Computed values

Task: estimate the DFT-PBEsol result for ThZr5Ni2 (Amm2).
Answer: average volume per atom 20.2 Å³ per atom

Task: estimate the DFT-PBEsol result for Mn₄AgAl₃ (P4/mmm).
Answer: average volume per atom 12.4 Å³ per atom

Q: What does DFT-r2SCAN give for Cu₄MgSc₄Ti₂S₁₂ (R3̄m) (remark: the magnetic order is undecided)?
A: The net magnetic moment μ is 0.06 μ_B/atom.

Task: estimate the DFT-r2SCAN result for VCrGe2 (C2/m).
Answer: E_form -0.12 eV per atom

Q: What does DFT-r2SCAN give for AgCuPdO2 (P2)?
A: The calculated density is 8.09 g/cm3, the energy relative to competing phases is 27 meV/atom, the atomization energy per atom is 3.85 eV per atom and the total DOS at the Fermi energy is 0.09 per eV per atom.

Task: estimate the DFT-r2SCAN result for Nb3VBe4B4 (P-6m2).
Answer: bulk modulus B 231 GPa

Q: What does DFT-r2SCAN give for Ba₆B₄₁O₁₃ (C2)?
A: The net magnetic moment μ is 0.00 μ_B/atom.

Q: What does DFT-r2SCAN give for Ca₂CuGe₂As (R3m)?
A: The bulk modulus B is 63 GPa.

Task: estimate the DFT-HSE06 result for LiNO₃ (P6₃22).
Answer: computed band gap Eg 4.06 eV

Q: What does DFT-r2SCAN give for rutile TaO₂ (P4₂/mnm)?
A: The E_form is -2.81 eV per atom.

Task: estimate the DFT-r2SCAN result for CsAgFeCrV₂O₉ (P2₁/m).
Answer: average volume per atom 15.6 Å³ per atom

Q: What does DFT-r2SCAN give for CoRu₃ (P3̄m1) (remark: the magnetic order is undecided)?
A: The net magnetic moment μ is 0.00 μ_B/atom.

Q: What does r2SCAN+rVV10 give for V₃Se₅ (P1̄)?
A: The largest atomic magnetic moment is 1.87 μ_B, the spontaneous magnetization is 0.36 T, the spin polarization ratio at the Fermi energy (absolute value) is 97 % and the energy change from FM to the most stable non-FM ordering is 18 meV per magnetic atom.

Q: What does DFT-r2SCAN give for Y₄MnN₅ (P4/nmm)?
A: The E_form is -1.58 eV per atom.

Task: estimate the DFT-r2SCAN result for BeCN₂ (Pc).
Answer: calculated density 2.20 g/cm3, energy relative to competing phases 5 meV/atom and atomization energy per atom 5.84 eV per atom

Task: estimate the DFT-r2SCAN result for Fe₄N (Cmce).
Answer: bulk modulus B 193 GPa
Experiment gives Fe4N (Pm-3m) a bulk modulus of 155 GPa (high-pressure X-ray diffraction at room temperature).

Task: estimate the r2SCAN+rVV10 result for Sc2Se3 (P-31m).
Answer: average volume per atom 24.0 Å³ per atom

Q: What does r2SCAN+rVV10 give for CmPS₃ (I4̄2m)?
A: The average volume per atom is 23.1 Å³ per atom.

Q: What does DFT-r2SCAN give for Ba₂CuSe₃ (P4/nmm)?
A: The E_form is -1.66 eV per atom.

Task: estimate the r2SCAN+rVV10 result for CaI₂ (P4₂/mnm).
Answer: average volume per atom 41.8 Å³ per atom

Q: What does r2SCAN+U give for MnFeF₆ (P1)?
A: The calculated density is 3.68 g/cm3 and the energy relative to competing phases is 9 meV/atom.

Task: estimate the DFT-r2SCAN result for TaV₄CoGa₄ (P4/m).
Answer: bulk modulus B 140 GPa

Q: What does DFT-r2SCAN give for Mg₂BeO₃ (Pnma)?
A: The net magnetic moment μ is 0.00 μ_B/atom.

Q: What does r2SCAN+U give for CoBr₂ (P4₂/nmc)?
A: The computed band gap Eg is 2.76 eV.
In the lab, CoBr2 (P-3m1) shows a band gap of 3.0 eV (film, 1 layer, scanning tunnelling spectroscopy).

Q: What does DFT-r2SCAN give for Co₈BeAl₅ (Cmmm)?
A: The calculated density is 6.62 g/cm3, the atomization energy per atom is 4.61 eV per atom and the total DOS at the Fermi energy is 0.315 per eV per atom.

Q: What does r2SCAN+rVV10 give for Ru₃As₂ (P4̄m2)?
A: The net magnetic moment μ is 0.54 μ_B/atom.

Task: estimate the DFT-HSE06 result for BiFeO₄ (I4₁md).
Answer: largest atomic magnetic moment 4.04 μ_B, spontaneous magnetization 0.00 T and energy change from FM to the most stable non-FM ordering -90 meV per magnetic atom

Q: What does DFT-r2SCAN give for the (0001) surface of D019 Fe₃Ga?
A: The work function is 4.80 eV.

Task: estimate the DFT-r2SCAN result for NiAs-type TiSe (P63/mmc).
Answer: shear modulus 69 GPa and Young's modulus 162 GPa

Q: What does DFT-r2SCAN give for Cr₂GaGe (P4/nmm)?
A: The largest atomic magnetic moment is 2.65 μ_B, the spontaneous magnetization is 0.51 T and the spin polarization ratio at the Fermi energy (absolute value) is 39 %.

Task: estimate the DFT-r2SCAN result for Hf₂Os₆B (Fm3̄m).
Answer: net magnetic moment μ 0.00 μ_B/atom

Q: What does r2SCAN+U give for NiV₂O₅ (Cc)?
A: The average volume per atom is 10.1 Å³ per atom.